In experiments on BaTiO3 (Amm2), a = 3.99, b = 5.669, c = 5.682 Å (diffraction, on the paper's own axes). In experiments on BaTiO3 (P4mm), the density is 5.9 g/cm³.
Task: estimate the r²SCAN result for BaTiO3 [Amm2, no. 38].
Answer: unit cell dimension a 3.963 angstrom, b 5.716 angstrom, unit-cell edge length c 5.748 angstrom, D_calc 5.947 g cm⁻³, average nearest-neighbor distance 2.064 angstrom and minimum distance from Ti to any other atom 1.852 angstrom

In experiments on unstrained Li (ccp, Fm-3m), the density is 0.5445 g/cm³ (78 K). In experiments on unstrained Li (fcc A1, Fm-3m), a = 4.4 Å (cold-worked at 78 K).
Q: What does GGA-PBEsol give for Li [Fm-3m, no. 225] (under biaxial strain of +1% in the (111) plane)?
A: The unit cell dimension a is 4.346 angstrom, the D_calc is 0.562 g cm⁻³, the average nearest-neighbor distance is 3.060 angstrom, the minimum first-shell coordination distance d_min of Li is 3.060 angstrom, the distance from lithium to the furthest atom in its first coordination sphere is 3.086 angstrom and the relative change in the (111) interplanar spacing is -0.310 %.

Task: estimate the GGA-PBEsol result for W2MoSi6 [C222] (+1.5% uniaxial strain along [100]).
Answer: unit cell dimension a 4.648 angstrom, b 7.930 angstrom, unit-cell edge length c 6.570 angstrom, D_calc 8.670 g cm⁻³, average nearest-neighbor distance 2.557 angstrom and minimum first-shell coordination distance d_min of Mo 2.565 angstrom

Q: What does PBE+U give for Sr2ScCoO5 [Ima2]?
A: The unit cell dimension a is 15.32 angstrom, the b is 5.913 angstrom and the unit-cell edge length c is 5.776 angstrom.

Task: estimate the GGA-PBEsol result for Ru2IrNi2Al5 [P4mm] (+2.25% biaxial strain in the (001) plane).
Answer: unit cell dimension a 3.035 angstrom, unit-cell edge length c 14.16 angstrom, D_calc 8.233 g cm⁻³, average nearest-neighbor distance 2.545 angstrom, minimum first-shell coordination distance d_min of Al 2.504 angstrom and distance from aluminum to the furthest atom in its first coordination sphere 3.035 angstrom

Task: estimate the GGA-PBE result for BaSrHfTiO6 [Pmmm].
Answer: unit cell dimension a 4.100 angstrom, b 5.755 angstrom, unit-cell edge length c 5.758 angstrom, D_calc 6.689 g cm⁻³ and average nearest-neighbor distance 2.180 angstrom

Task: estimate the GGA-PBE result for GeWO5 [Pmma] (+1% uniaxial strain along [100]).
Answer: unit cell dimension a 6.833 angstrom, b 3.729 angstrom, unit-cell edge length c 6.144 angstrom, D_calc 7.137 g cm⁻³, average nearest-neighbor distance 1.899 angstrom and minimum first-shell coordination distance d_min of Ge 1.865 angstrom

In the lab, V2S5 (phase not stated) at ambient pressure shows a density of 3 g/cm³ (specific gravity).
Q: What does GGA-PBE give for V2S5 [Cmmm, no. 65] (pressurized to 0.5 GPa)?
A: The unit cell dimension a is 4.607 angstrom, the b is 14.72 angstrom, the unit-cell edge length c is 4.505 angstrom, the D_calc is 2.851 g cm⁻³, the average nearest-neighbor distance is 2.264 angstrom and the minimum first-shell coordination distance d_min of S is 2.205 angstrom.

Q: What does r²SCAN give for La2AgInSb4 [P-4m2, no. 115] (pressurized to 1.5 GPa)?
A: The unit cell dimension a is 4.412 angstrom, the unit-cell edge length c is 11.28 angstrom, the D_calc is 7.466 g cm⁻³, the average nearest-neighbor distance is 3.127 angstrom, the minimum first-shell coordination distance d_min of In is 3.050 angstrom and the distance from indium to the furthest atom in its first coordination sphere is 3.120 angstrom.

When PtGa2 (Fm-3m) is measured, a = 5.911 Å (fluorite).
Q: What does GGA-PBE give for CaF2-type PtGa2?
A: The unit cell dimension a is 6.010 angstrom, the D_calc is 10.24 g cm⁻³ and the average nearest-neighbor distance is 2.602 angstrom.

Task: estimate the GGA-PBEsol result for GeSi3O8 [P3, no. 143].
Answer: unit cell dimension a 5.067 angstrom, unit-cell edge length c 8.810 angstrom, D_calc 2.415 g cm⁻³ and average nearest-neighbor distance 1.636 angstrom

Task: estimate the GGA-PBE result for Pt3NiGe2Si2 [Pm, no. 6] (ε_[010] = +3.6%, uniaxial).
Answer: unit cell dimension a 5.571 angstrom, b 3.739 angstrom, unit-cell edge length c 5.965 angstrom, D_calc 11.30 g cm⁻³, average nearest-neighbor distance 2.424 angstrom and minimum first-shell coordination distance d_min of Ni 2.428 angstrom

Task: estimate the GGA-PBEsol result for GeSb2Se2Te2 [R3m].
Answer: unit cell dimension a 4.109 angstrom, unit-cell edge length c 37.95 angstrom, D_calc 6.548 g cm⁻³ and average nearest-neighbor distance 2.862 angstrom

Q: What does r²SCAN give for Mg2CdZn3O6 [Pmmm, no. 47] (under biaxial strain of +0.8% in the (001) plane)?
A: The unit cell dimension a is 3.079 angstrom, the b is 4.421 angstrom, the unit-cell edge length c is 9.159 angstrom, the D_calc is 6.036 g cm⁻³, the average nearest-neighbor distance is 2.122 angstrom and the minimum first-shell coordination distance d_min of O is 2.083 angstrom.

In the lab, TaTe4 (P4/mcc) shows a = 6.51, c = 6.81 Å (powder X-ray diffraction).
Task: estimate the GGA-PBE result for TaTe4 [P4/mcc].
Answer: unit cell dimension a 6.644 angstrom, unit-cell edge length c 6.928 angstrom, D_calc 7.509 g cm⁻³ and average nearest-neighbor distance 2.900 angstrom

Q: What does GGA-PBEsol give for TaNb2N3 [P-6m2, no. 187]?
A: The unit cell dimension a is 2.930 angstrom, the unit-cell edge length c is 8.584 angstrom, the D_calc is 10.64 g cm⁻³ and the average nearest-neighbor distance is 2.212 angstrom.

Task: estimate the GGA-PBE result for GaAlP2 [P3m1, no. 156] (P3m1 atomic arrangement with 50% mixed pairs).
Answer: unit cell dimension a 3.884 angstrom, unit-cell edge length c 25.55 angstrom, D_calc 3.157 g cm⁻³ and average nearest-neighbor distance 2.381 angstrom

Task: estimate the GGA-PBEsol result for Ba2ZrPbO6 [P4/mmm] (+3% uniaxial strain along [001]).
Answer: unit cell dimension a 4.208 angstrom, unit-cell edge length c 8.676 angstrom, D_calc 7.233 g cm⁻³, average nearest-neighbor distance 2.279 angstrom, minimum first-shell coordination distance d_min of O 2.104 angstrom and distance from oxygen to the furthest atom in its first coordination sphere 2.230 angstrom

Q: What does PBE+U give for Rb5KCo2O5 [Cm, no. 8]?
A: The unit cell dimension a is 7.232 angstrom, the b is 11.91 angstrom, the unit-cell edge length c is 6.998 angstrom and the conventional unit-cell parameter β is 96.10 degrees.

In the lab, unstrained SiO2 (β-quartz, P6222) shows a = 5.01, c = 5.47 Å and a density of 2533 kg/m³ (high-temperature phase).
Q: What does r²SCAN give for SiO2 [P6222] (+1% uniaxial strain along [0001])?
A: The unit cell dimension a is 5.041 angstrom, the unit-cell edge length c is 5.600 angstrom, the D_calc is 2.429 g cm⁻³, the average nearest-neighbor distance is 1.610 angstrom, the minimum first-shell coordination distance d_min of Si is 1.610 angstrom and the distance from silicon to the furthest atom in its first coordination sphere is 1.610 angstrom.

Q: What does GGA-PBEsol give for BaAg2O2 [I41/amd, no. 141] (under biaxial strain of -0.5% in the (110) plane)?
A: The unit cell dimension a is 5.825 angstrom, the unit-cell edge length c is 10.71 angstrom, the D_calc is 7.035 g cm⁻³, the average nearest-neighbor distance is 2.156 angstrom, the minimum first-shell coordination distance d_min of Ag is 2.051 angstrom and the distance from silver to the furthest atom in its first coordination sphere is 2.051 angstrom.

Task: estimate the GGA-PBE result for La7Ni4B9 [C2/m, no. 12].
Answer: unit cell dimension a 12.31 angstrom, b 5.502 angstrom, unit-cell edge length c 12.01 angstrom and conventional unit-cell parameter β 112.4 degrees

Task: estimate the GGA-PBE result for Ni3PbSn [R-3m].
Answer: unit cell dimension a 5.311 angstrom and unit-cell edge length c 20.24 angstrom

In experiments on ZrCo3B2 (P6/mmm), a = 4.863, c = 3.043 Å (diffraction).
Task: estimate the GGA-PBE result for ZrCo3B2 [P6/mmm, no. 191].
Answer: unit cell dimension a 4.845 angstrom, unit-cell edge length c 3.046 angstrom, D_calc 7.770 g cm⁻³ and average nearest-neighbor distance 2.189 angstrom

Task: estimate the GGA-PBE result for InGaAs2 [Amm2].
Answer: unit cell dimension a 4.213 angstrom, b 16.88 angstrom, unit-cell edge length c 11.95 angstrom, D_calc 5.228 g cm⁻³, average nearest-neighbor distance 2.543 angstrom and minimum distance from Ga to any other atom 2.469 angstrom

Q: What does GGA-PBE give for Sn4GeSeTe4 [R3m, no. 160] (pressurized to 1.5 GPa)?
A: The unit cell dimension a is 4.370 angstrom, the unit-cell edge length c is 54.28 angstrom, the D_calc is 6.309 g cm⁻³, the average nearest-neighbor distance is 3.004 angstrom, the minimum first-shell coordination distance d_min of Te is 2.927 angstrom and the distance from tellurium to the furthest atom in its first coordination sphere is 3.266 angstrom.

Task: estimate the GGA-PBEsol result for TeSe [C2, no. 5].
Answer: unit cell dimension a 13.25 angstrom, b 4.144 angstrom, unit-cell edge length c 7.212 angstrom, D_calc 6.192 g cm⁻³, average nearest-neighbor distance 2.665 angstrom and conventional unit-cell parameter β 122.9 degrees

In the lab, CrSb2 (loellingite, Pnnm) shows a density of 7.25 g/cm³ (80 K).
Q: What does GGA-PBEsol give for CuAl2-type CrSb2 [I4/mcm, no. 140] (nonmagnetic calculation)?
A: The unit cell dimension a is 6.377 angstrom, the unit-cell edge length c is 5.521 angstrom, the D_calc is 8.743 g cm⁻³ and the average nearest-neighbor distance is 2.762 angstrom.

Task: estimate the GGA-PBEsol result for HfZr3O8 [P-4m2, no. 115] (under biaxial strain of +1.5% in the (001) plane).
Answer: unit cell dimension a 3.632 angstrom, unit-cell edge length c 10.27 angstrom, D_calc 7.113 g cm⁻³, average nearest-neighbor distance 2.086 angstrom, minimum first-shell coordination distance d_min of O 2.078 angstrom and distance from oxygen to the furthest atom in its first coordination sphere 2.089 angstrom

Task: estimate the GGA-PBE result for TaW2CN2 [Amm2, no. 38].
Answer: unit cell dimension a 2.858 angstrom, b 8.783 angstrom, unit-cell edge length c 5.076 angstrom, D_calc 15.34 g cm⁻³ and average nearest-neighbor distance 2.207 angstrom

Q: What does PBE+U give for K2CrMnF10 [Pmc21, no. 26]?
A: The unit cell dimension a is 5.487 angstrom, the b is 7.620 angstrom and the unit-cell edge length c is 10.44 angstrom.

Task: estimate the GGA-PBEsol result for W2GeSi3 [Cmmm, no. 65] (pressurized to 7.5 GPa).
Answer: unit cell dimension a 4.517 angstrom, b 7.833 angstrom, unit-cell edge length c 9.036 angstrom, D_calc 10.90 g cm⁻³, average nearest-neighbor distance 2.582 angstrom and minimum first-shell coordination distance d_min of Si 2.573 angstrom